First-principles data

| formula | space group | method | volume [Å³ per atom] | measured |
|---|---|---|---|---|
| Sn | No. 220 | rSCAN | 27.8 | Sn (I41/amd): volume = 27.05 Å³/atom (diffraction) |